Sr₂Ca₂Sb₂O (space group I4/mmm) was studied in r²SCAN+rVV10, where its net spin moment equals 0.00 μB per atom.
Within r2SCAN, the LaFe₉Si₄(001) surface (space group I4/mcm) is found to have a surface energy of 1.81 J m⁻².
Within HSE06+D3, ZnBe2Te3 (space group Cc) is found to have an enthalpy of formation of -0.47 eV per atom.
Within HSE06, monoclinic Na₃YCl₆ (space group P2₁/c) is found to have a calculated minimum direct band gap of 6.68 eV and a calculated band gap with SOC of 6.66 eV.
Within r2SCAN, AlSiCN (space group Pmc2₁) is found to have a shear modulus of 151 GPa and an E of 366 GPa.
La₃GdO (space group Pm3̄m) was studied in r2SCAN, where its enthalpy of formation equals -1.23 eV per atom.
Cu3PSe4 (space group Pmn21) was studied in DD-r²SCANH with spin-orbit coupling, where its calculated E_gap equals 0.79 eV. Experiment gives it a band gap of 1.35 eV (optical band gap).
Within r2SCAN, the cubic V₃Si(100) surface is found to have a work function φ of 3.76 eV. In the lab, V3Si (A15 (beta-tungsten structure), Pm-3n) shows a work function of 4.4 eV ((001) face, previous measurement quoted).
Within r2SCAN, BaMg₂Sb₂ (space group P3̄m1) is found to have a bulk modulus of 40 GPa.
The (023) surface of Ho4AlS2 (space group Cmcm) was studied in r²SCAN+rVV10, where its surface energy equals 1.22 J m⁻².
Within r²SCAN+rVV10, Tl₂Hg₃Te₄ (space group C2/c) is found to have an enthalpy of formation of -0.24 eV per atom.
θ-Al₂O₃ was studied in r²SCAN+rVV10, where its V/N equals 9.3 Å^3/atom. Measurements on it find a volume of 9.37 Å³/atom (diffraction).
Within r2SCAN, the Fe₆CoGe(011̄5) surface (space group R3̄m) is found to have a work function φ of 4.23 eV.
Within GW (G0W0@HSE06), Ga₄SnS₇ (space group Pmn2₁) is found to have a calculated E_gap of 4.11 eV. In the lab, Ga4SnS7 (monoclinic, Pc) shows a band gap of 3.1 eV.
the CaAuBi(100) surface (space group F4̄3m) was studied in r2SCAN, where its work function φ equals 3.62 eV.
Cs₂VF₅ (space group Pnma) was studied in r²SCANh, where its enthalpy of formation equals -3.33 eV per atom.
Ba₂SnSe₃F₂ (space group Pnma) was studied in r²SCAN+rVV10, where its shear modulus equals 23 GPa and its E equals 59 GPa.
Within HSE06, Sr3Al2O6 (space group C2/m) is found to have a calculated minimum direct band gap of 4.69 eV and a calculated band gap with SOC of 4.54 eV. In the lab, Sr3Al2O6 (Pa-3) shows a band gap of 6.3 eV.
Li₄Ni₃Sn₃Sb₂O₁₆ (space group Cm) was studied in r²SCAN+U, where its largest atomic magnetic moment equals 1.68 Bohr magnetons, its μ_0M_s equals 0.00 T and its energy by which FM order is favored over the best competing order equals -4 meV per magnetic atom.
Gd₃YO₆ (space group R3̄) was studied in HSE06, where its elastic modulus E at the HSE06 level equals 160 GPa, its shear modulus equals 61.1 GPa and its bulk modulus K at the HSE06 level equals 142 GPa.
BiScSe₃ (space group Pnma) was studied in rev-vdW-DF2, where its V/N equals 26.6 Å^3/atom.
Rb2AgVS4 (space group Fddd) was studied in an optimally tuned hybrid (PBE-based, with a spin-orbit correction), where its calculated Eg^dir − Eg (optimally tuned hybrid) equals 0.13 eV.
Within r2SCAN, TiRhAs (space group Pnma) is found to have a net spin moment of 0.00 μB per atom.
ZnIn2SnO6 (space group R3) was studied in r2SCAN, where its V/N equals 12.0 Å^3/atom.
POBr₃ (space group Pnma) was studied in HSE06+D3, where its calculated E_gap equals 4.54 eV.
Within PBEsol, Sm (space group Fm3̄m) is found to have an energy to promote an f electron to empty band states (Hubbard-I limit) of 5.3 eV.
Ca₃LaNi₂ (space group C2/m) was studied in r2SCAN, where its largest atomic magnetic moment equals 0.11 Bohr magnetons, its μ_0M_s equals 0.00 T, its unsigned degree of spin polarisation at EF equals 4 % and its energy by which FM order is favored over the best competing order equals 8 meV per magnetic atom.
Within r2SCAN, CsCu₂Sb₂ (space group C2/m) (spin-restricted) is found to have a ρ_calc of 5.88 g/cm³, an E_coh of 2.95 eV per atom and an electronic density of states at the Fermi level N(EF) of 0.307 per eV per atom.
Within r²SCAN+U, HfV₃O₉ (space group Cc) is found to have a V/N of 16.8 Å^3/atom.
Er₂O₂S (space group P3̄m1) was studied in a photovoltaic cell's simulation (drift-diffusion, with HSE06's gap and AMSET on r²SCAN's bands), where its monochromatic cell efficiency η at 450 nm equals 0.00 %.
the Mn₄Co₅Ga(100) surface (space group P4/mmm) was studied in r2SCAN, where its surface energy equals 2.19 J m⁻².
γ-Li₂BeSiO₄ was studied in AFQMC on cohesion (against r²SCAN), where its cohesive energy correction ΔE_coh from AFQMC equals 0.00 eV per atom.